Computed values

Experimentally, CaCuO10Si4 (P4/ncc) has a volume of 12.68 Å³/atom (diffraction). At the r2SCAN+U level, Egyptian blue (CaCuO10Si4) shows a mean atomic volume of 12.7 Å³/atom.
At the DFT-r2SCAN level, Au6Hf2Pt in No. 12 shows a mean atomic volume of 17.9 Å³/atom.
At the DFT-r2SCAN level, CaIn2Pd2 in No. 129 shows a mean atomic volume of 22.6 Å³/atom.
At the r2SCAN+U+rVV10 level, Cl5CuRbTl2 in No. 97 shows a mean atomic volume of 27.5 Å³/atom.